Computed values

MgRh₂S₄ (Fd3̄m, #227) by DFT-HSE06 => calculated band gap 2.17 eV
Zr4O5N2 (I4cm) by DFT-HSE06 => calculated band gap 3.62 eV
NiVO₄ (C2/c, #15) by DFT-HSE06 => calculated band gap 2.04 eV
ScWO₄ (P1̄, #2) by DFT-HSE06 => calculated band gap 2.03 eV
polar orthorhombic zirconia by an optimally tuned hybrid with spin-orbit coupling => calculated band gap 5.95 eV; vs experimental value: ZrO2 (phase not stated): band gap 5.8 eV (gate oxide)
Sr2HfS4 (Pbam) by HSE06 with spin-orbit coupling => calculated band gap 2.43 eV
Ag₂InGaO₄ (P2/m, #10) by evGW0 => calculated band gap 2.01 eV
Ba₂OI₂ (Ibam, #72) by DFT-HSE06 => calculated band gap 4.22 eV
In3GaP4 (P-43m) by r²SCAN+rVV10 => calculated band gap 1.26 eV; vs experimental value: In0.75Ga0.25P (P63mc): band gap 1.6 eV (nanostructure, 10 K, photoluminescence assigned to band-to-band emission)
Hf₂GeSiO₈ (I4̄, #82) by DFT-HSE06 => calculated band gap 6.47 eV
LiPuBi (Pnma, #62) by DFT-r2SCAN => calculated band gap 0.00 eV
CaMg₂Au (Cmcm, #63) by DFT-r2SCAN => calculated band gap 0.00 eV
distorted rutile molybdenum dioxide, no spin by r²SCAN0 => calculated band gap 0.62 eV
Hf₁₅SnO₃₂ (Im3̄m, #229) by QSGW => calculated band gap 5.67 eV
SrCrO₄ (strontium chromate) (P2₁/c, #14) by evGW0 => calculated band gap 5.82 eV; vs experimental value: band gap 2.44 eV (powder, UV-visible diffuse reflectance)
monoclinic potassium hexabromostannate by DFT-HSE06 => calculated band gap 2.90 eV
Sc₅Rh₄Si₁₀ (P4/mbm, #127) by DFT-r2SCAN => calculated band gap 0.00 eV; vs experimental value: band gap 0 eV (a metal, no gap)
Ca(VO)2(PO4)2 (Fdd2) by r²SCAN+U => calculated band gap 1.69 eV
ZnHfO₃ (R3̄c, #167) by DFT-r2SCAN => calculated band gap 4.13 eV
AgPtAsS2 (Cmc21) by DFT-HSE06 => calculated band gap 0.71 eV
HfZr3O8 (P1) by evGW0 => calculated band gap 6.12 eV
RbNaO (P4/nmm) by DD-r²SCANH with spin-orbit coupling => calculated band gap 5.46 eV
RbCOF3 (P21/c) by DFT-HSE06 => calculated band gap 8.53 eV
Lu₈Bi₇NbO₃₂ (C2, #5) by r²SCANh => calculated band gap 2.17 eV